First-principles data

HSE06 run on Pb2ZrTiO6 in R3m, +1.6% biaxial strain in the (0001) plane (remark: doubtful: it includes the strain energy of another functional's geometry) finished: E_strain = 4.194 meV per atom
PBE0@PBE run on orthorhombic Mo1 Se4 Te4 W3 in #25, (010)-plane biaxial strain: +3% finished: calculated energy gap = 1.6 eV
LDA run on orthorhombic Mo2C, at a pressure of 2.5 GPa finished: volume per atom = 12 A^3/atom
PBE run on rhombohedral Ga1 In2 O6 Sc1 in #146, (0001)-plane biaxial strain: -1.2% finished: out-of-plane strain ε⊥ for the (0001) orientation = 1.103 %
MACE-MPA-0 (machine-learned potential) run on rhombohedral Co12 Ta1 Ti3 in #166 finished: volume per atom = 12 A^3/atom
HSE06@PBE run on Bi2 Se3, two-dimensional (2D) nanosheet finished: IP = 6.2 eV
PBEsol+SOC run on CsCl-type MnAu finished: magnetic moment = 0.0 μ_B/atom
GFN1-xTB (tight binding) run on zincblende CuCl finished: volume per atom = 21 A^3/atom [expt.: volume = 19.90 Å³/atom (diffraction)]
PBE+D3(BJ) run on bcc Ca finished: calculated energy gap = 0.0 eV [expt.: Ca (fcc, Fm-3m): band gap = 0 eV (a metal, no gap)]
PBE run on TiNbRu4Al2 in R-3m, -0.5% biaxial strain in the (0001) plane finished: DOS within ~0.2 eV of EF = 0.560 states/eV per atom, E_strain = 0.832 meV per atom, ⟨σ∥⟩ (tension positive) = -1.920 GPa
PBE+SOC run on rock-salt BaO in Fm-3m finished: volume per atom = 22 A^3/atom
TPSS run on tetragonal O6 Ru1 Sr2 Ti1 in #123, at a pressure of 3 GPa finished: DOS within ~0.2 eV of EF = 0.307 states/eV per atom, spin polarisation near the Fermi level = 21.71 %, maximum spin magnetic moment on a single atom = 0.784 Bohr magnetons
PBEsol run on trigonal Ga2 In1 O6 Sc1 in #164, (0001)-plane biaxial strain: +1% finished: cell parameter a = 3.344 Å, c lattice constant = 11.77 Å, density = 5.762 g/cm^3, mean distance to the closest neighbouring atom = 1.985 Å, shortest O–neighbor distance in the first coordination shell = 1.931 Å, longest center-to-vertex distance in the O coordination polyhedron = 2.196 Å
WC run on orthorhombic Al1 Bi1 Ga1 N1 in #25 finished: DOS within ~0.2 eV of EF = 0.354 states/eV per atom
PET-OMAD-S (machine-learned potential) run on W7Mo in C2/m finished: volume per atom = 16 A^3/atom
PBE run on trigonal Sb2 V1 W1 in #164 finished: electronic density of states at the Fermi level N(EF) = 0.853 states/eV per atom, spin polarisation near the Fermi level = -34.25 %, maximum spin magnetic moment on a single atom = 1.613 Bohr magnetons
LAK run on tetragonal As2 Mn1 Ni1 Sr1 in #119 (remark: doubtful) finished: magnetic moment = 0.6 μ_B/atom
PET-MAD-S 1.6 (machine-learned potential) run on beta-MoB finished: volume per atom = 10 A^3/atom [expt.: MoB (I41/amd): volume = 10.23 Å³/atom (diffraction)]
PBE run on trigonal Cd1 Mg1 S4 Zn2 in #156, uniaxial strain ε = -1% along [0001] finished: mean transverse strain ε_trans = 0.284 %
LDA+U run on tetragonal Ca1 Cu2 Se4 Sn1 in #121 (remark: doubtful) finished: harmonic mean of the directional hole effective masses = 0.715 m0
PBEsol run on CuNi2O3 in C2/m, -2.4% uniaxial strain along [001] finished: cell parameter a = 5.128 Å, b lattice parameter = 8.869 Å, c lattice constant = 4.972 Å, density = 7.167 g/cm^3, mean distance to the closest neighbouring atom = 1.996 Å, shortest Ni–neighbor distance in the first coordination shell = 1.984 Å
PBE run on cubic ReO3 in Pm-3m, -1% uniaxial strain along [001] (remark: doubtful) finished: DOS within ~0.2 eV of EF = 0.221 states/eV per atom
GLLB-SC run on monoclinic Ga1 In2 P3 in #8, under biaxial strain of -1.5% in the (001) plane, other dimensions fixed finished: average electron effective mass = 0.13 m0
PBEsol run on trigonal Al1 In7 P3 Sb5 in #156, (0001)-plane biaxial strain: +1.6% finished: E_strain = 4.124 meV per atom, ⟨σ∥⟩ (tension positive) = 1.560 GPa
rev-vdW-DF2 run on moschelite (HgI) in #139, uniaxial strain ε = +0.75% along [100] finished: average electron effective mass = 0.18 m0
PBEsol run on hexagonal P8 Si3 Sn3 in #174, at a pressure of 1.5 GPa finished: cell parameter a = 10.06 Å, c lattice constant = 3.830 Å, density = 3.404 g/cm^3, mean distance to the closest neighbouring atom = 2.321 Å, shortest Si–neighbor distance in the first coordination shell = 2.228 Å, longest center-to-vertex distance in the Si coordination polyhedron = 2.292 Å
optB88-vdW run on CuScO2 in R-3m, on the lattice of CuInO2 (remark: without LO-TO splitting) finished: maximum zone-center phonon frequency (no LO-TO splitting) = 592 cm^-1
rev-vdW-DF2 run on VMnFe4 in P-6m2, +3% biaxial strain in the (0001) plane (remark: doubtful: the average over energy may be far from the value at the Fermi level itself, and can even change the other way) finished: DOS within ~0.4 eV of EF = 1.365 states/eV per atom, spin polarisation near the Fermi level = -2.00 %
PBEsol run on monoclinic Ba1 O5 Zr2 in #12 finished: volume per atom = 15 A^3/atom
PBE run on trigonal Al1 Cu1 in #156 finished: DOS within ~0.2 eV of EF = 0.322 states/eV per atom, ħω_p (directional average) = 5.737 eV, Drude ħω_p (ab-plane component) = 5.692 eV, ωp ∥ c = 5.825 eV, ⟨ρλ⟩ (orientational average) = 13.25 10⁻¹⁶ Ω m², in-plane ρλ product = 12.51 10⁻¹⁶ Ω m²
PET-OMAD-S (machine-learned potential) run on monoclinic Ge3 N8 Si3 in #9, (001)-plane biaxial strain: +1.2% finished: E_strain = 4.051 meV per atom, ⟨σ∥⟩ (tension positive) = 4.703 GPa
LDA run on orthorhombic Li1 Na5 S6 in #38, (001)-plane biaxial strain: -0.75% finished: harmonic mean of the directional hole effective masses = 0.938 m0